Computed values

Ag$_{17}$CdNa$_9$ in P$\bar{6}$2m, hexagonal was studied in DFT-r2SCAN, where its mean density of states in a window of roughly ±0.4 eV centred on E$_F$ equals 0.261 states/eV per atom. SnSi$_4$Ge$_3$C$_2$ in Imm2, orthorhombic was studied in DFT-PBE, where its mean density of states in a window of roughly ±0.4 eV centred on E$_F$ equals 0.157 states/eV per atom and its mixing energy relative to SnSi$_4$Ge$_5$ and SnSi$_4$C$_5$ in the Imm2 structure equals 269.2 meV atom⁻¹. Within DFT-PBEsol, a $\mathrm{Ca_{i}}$[0] center in MnCa$_6$N$_5$ in P6$_3$/mcm, hexagonal (periodic cell with 24 atoms) is found to have a computed largest spacing between adjacent energy levels near the Fermi level of 0.352 eV and a computed energy gap between occupied and unoccupied states of 0.000 eV. A neutral F interstitial in GeSi2 in P-3m1 (24-atom cell) was studied in GFN1-xTB (tight binding) (remark: doubtful), where its computed largest spacing between adjacent energy levels near the Fermi level equals 0.456 eV and its computed energy gap between occupied and unoccupied states equals 0.000 eV. Co$_2$Rh in P$\bar{3}$m1, trigonal was studied in DFT-PBE, where its mean density of states in a window of roughly ±0.2 eV centred on E$_F$ equals 1.253 states/eV per atom, its average electron speed at the Fermi level equals 3.158 10⁵ m/s, its spin polarization ratio near the Fermi energy equals -46.04 %, its isotropic shear modulus μ (Hill approximation) equals 108.7 GPa, its Young's modulus (Voigt–Reuss–Hill average) equals 279.2 GPa and its elastic modulus C$_{11}$ equals 398.2 GPa. NbTaP$_4$ in Cm, monoclinic was studied in DFT-PBEsol, where its E$_{form}$ equals -0.78 eV per atom. Within DFT (LDA), silver iodide (110) in Fm$\bar{3}$m, cubic (6.3 Å thick film) is found to have a computed smallest direct gap of 0.408 eV. Experimentally, bulk AgI (P63mc) has a band gap of 2.8 eV. Within DFT-r2SCAN, beta-cesium chromium trichloride (remark: not the ground state) is found to have an E$_{form}$ of -1.79 eV per atom. cubic SrTiO3 in Pm-3m was studied in PET-OMat-S+D3(BJ) (machine-learned potential), where its isotropic shear modulus μ (Hill approximation) equals 113.0 GPa, its Young's modulus (Voigt–Reuss–Hill average) equals 279.1 GPa, its elastic modulus C$_{11}$ equals 330.6 GPa, its elastic modulus C$_{12}$ equals 97.44 GPa and its elastic modulus C$_{44}$ equals 110.7 GPa. When it is measured, the shear modulus is 117 GPa (perovskite, isotropic aggregate value), the Young's modulus is 285 GPa, the C11 is 318.1 GPa (cubic, single crystal), the C12 is 102.5 GPa (cubic perovskite, single crystal, 295 K) and the C44 is 123.5 GPa (cubic perovskite, single crystal, 295 K). Within DFT-PBEsol, TiCr$_2$S$_4$ (001) in C2/m, monoclinic (5.3 Å thick film) is found to have a surface formation energy of 0.40 J/m^2. AlCuNi in F$\bar{4}$3m, cubic was studied in DFT-PBE, where its mean density of states in a window of roughly ±0.2 eV centred on E$_F$ equals 0.503 states/eV per atom and its average electron speed at the Fermi level equals 6.931 10⁵ m/s. Within LAK, Sn$_3$Fe$_6$SiGe$_2$ in P3m1, trigonal is found to have a computed band gap of 0.00 eV.